{"formula": "elpasolite LuNaCs2F6", "xc": "PBEsol, at the ground state's structure", "estimated energy of the trivalent cerium 5d state below the bottom of the conduction band [eV]": 0.59}
{"formula": "Ti5Na4O12", "sg": "P-3, No. 147", "expt.": "Ti5Na4O12 (P3): volume = 11.15 Å³/atom (295 K, diffraction)", "xc": "r2SCAN", "volume [Å^3/atom]": 11.1}
{"formula": "Y4Ni4Si7", "sg": "Cmcm", "xc": "r2SCAN", "formation energy [eV/atom]": -0.87}
{"formula": "WTaC", "sg": "P21212, No. 18", "case": "no spin", "xc": "r2SCAN", "bulk modulus [GPa]": 318}
{"formula": "LaNiGe2", "sg": "Cmcm", "xc": "r2SCAN", "volume [Å^3/atom]": 19.3}
{"formula": "K3ScV2O8", "sg": "P-3m1", "xc": "PBE", "magnetization M [μ_B/atom]": 0.00}
{"formula": "WTiC2", "sg": "R3m, No. 160", "xc": "r2SCAN", "volume [Å^3/atom]": 10.2}
{"formula": "CoNiBa2O5", "sg": "C2, No. 5", "xc": "r2SCAN", "density ρ [g/cm3]": 5.81, "formation energy with respect to competing phases [meV per atom]": 105, "energy of cohesion [eV/atom]": 5.02}
{"formula": "Zn4Au3Ir", "sg": "R3, No. 146", "xc": "r2SCAN", "bulk modulus [GPa]": 139}
{"formula": "Gd2EuSe4", "sg": "I-42d, No. 122", "xc": "PBE", "magnetization M [μ_B/atom]": 1.00}
{"formula": "HgTl2O2", "sg": "C2/m, No. 12", "xc": "r2SCAN+rVV10", "formation energy with respect to competing phases [meV per atom]": 37}
{"formula": "Bi4Si3O12", "sg": "I-43m, No. 217", "xc": "PBE", "magnetization M [μ_B/atom]": 0.00}